First-principles data

Crystal, Space group, Case, Functional, Remark, Formation energy [eV atom⁻¹], expt.
orthorhombic Sn2GeSiO8, "Cmm2, orthorhombic", -, GGA-PBE, -, -1.80, -
hexagonal HfN, "P63/mmc, hexagonal", starting from the NiAs-type structure, GGA-PBEsol, -, -1.61, "HfN (B1, Fm-3m): formation enthalpy -1.91 eV/atom (298 K)"
In3P2As, Cm, -, GGA-PBEsol, -, -0.19, -
tetragonal AlTi4Si3, "I4/mmm, tetragonal", -, r²SCAN, -, -0.52, -
zinc blende InP, -, -, LDA, -, -0.22, "formation enthalpy -75 kJ/mol (298 K, thermochemical tables)"
monoclinic PtHfS4, "P2/m, monoclinic", -, PET-OMat-S (machine-learned potential), doubtful: it includes the strain energy of another functional's geometry, -0.89, -
orthorhombic VNbTi2O8, "Pmmm, orthorhombic", -, GGA-PBE, -, -2.75, -
trigonal MoWTe4, "P3m1, trigonal", -, LDA, doubtful: it includes the strain energy of another functional's geometry, -0.14, -
Tl2BiAsSnS6, P3, -, MS2, doubtful: it includes the strain energy of another functional's geometry, -0.35, -
orthorhombic GaB2AsSb2, "Imm2, orthorhombic", -, GGA-PBEsol, -, 0.18, -
orthorhombic Zn3MgO4, "Imm2, orthorhombic", -, GGA-PBEsol, -, -1.76, -
trigonal TiHfCs2Br6, "P-3m1, trigonal", -, RPBE, -, -1.63, -
trigonal Ge2SbScTe5, "P3m1, trigonal", -, PET-OMAD-S (machine-learned potential), doubtful: it includes the strain energy of another functional's geometry, -0.40, -
cubic Mn12LaBe, "Fm-3c, cubic", -, GGA-PBE, -, 0.04, -
orthorhombic As2Sb2SeSTe4, "Imm2, orthorhombic", -, PET-OMat-S (machine-learned potential), -, 0.06, -
rhombohedral InScN2, "R-3m, rhombohedral", -, revPBE, -, -0.82, -